Formula; Space group; Case; Method; Remark; Result; measured
alpha-Bi; -; +1.5% shear strain between [1-100] and [11-20]; WC; doubtful: the k-mesh, or the interpolation on it, may be too coarse; density of states within about 0.2 eV of the Fermi level 0.119 states/eV per atom; -
CaO (calcium oxide); -; -2.4% uniaxial strain along [110]; rigid-ion Morse (force field); -; "energy relative to the unstrained cell 3.508 meV/atom; uniaxial stress, positive in tension -3.436 GPa"; -
Sc-Ti-Pd compound ScTiPd; #189; -; PET-OMat-S (machine-learned potential); -; "shear modulus (Hill average) 24.39 GPa; Young's modulus (Hill average) 67.86 GPa; elastic constant C11 130.9 GPa; elastic constant C12 105.0 GPa; elastic constant C13 80.35 GPa; elastic constant C33 140.8 GPa"; -
Cd3S2Se; R3m; -; N12; -; energy of formation -0.54 eV per atom; -
HfZrSi₂O₈; #6; -; DFT (PBEsol); doubtful; mean electron mass 1.71 electron masses; -
C₁₄H₁₂N₂O₄; #2; -1.6% biaxial strain in the (001) plane; PET-OMAD-S+D3(BJ) (machine-learned potential); -; volume 8.9 Å³ per atom; unstrained C14H12N2O4 (P-1): volume 9.71 Å³/atom (173 K, diffraction)
Ti-Pt-Al compound TiPt₃Al₅; #44; -; LAK; doubtful: it includes the strain energy of another functional's geometry; energy of formation -0.90 eV per atom; -
Al₄Nb₃C₆ (aluminum niobium carbide); #166; -; DFT (PBEsol); -; energy of formation -0.30 eV per atom; -